Calculated properties

We ran PBE on Li(Mg) (site 1 of 2) in Mg2TiGeO6 in R3 (1 in 8) and found that its unit-cell edge length a is 5.058 Å, its unit-cell parameter c is 13.97 Å, its average of the 6 shortest interatomic distances from the doping site is 2.194 Å and its volume change per atom is 0.186 %. We ran PBEsol on CsCNS in Pnma and found that its unit-cell edge length a is 7.943 Å, its b-axis length is 6.243 Å, its unit-cell parameter c is 8.262 Å, its density is 3.096 g/cm³, its average nearest-neighbor distance ⟨d_NN⟩ is 1.785 Å and its minimum nearest-neighbour distance is 1.192 Å. Measurements on it find a = 7.978, b = 6.332, c = 8.332 Å (diffraction, on the paper's own axes) and a density of 2.98 g/cm³ (orthorhombic). We ran PBEsol on pyrochlore Y2Mn2O7 and found that its unit-cell edge length a is 9.849 Å. Experimentally, it has a = 9.902 Å (pyrochlore, 300 K, powder diffraction). We ran PBE on InAlPSb in P3m1 and found that its unit-cell edge length a is 4.248 Å, its unit-cell parameter c is 7.118 Å, its density is 4.396 g/cm³, its average nearest-neighbor distance ⟨d_NN⟩ is 2.581 Å and its minimum nearest-neighbour distance is 2.532 Å.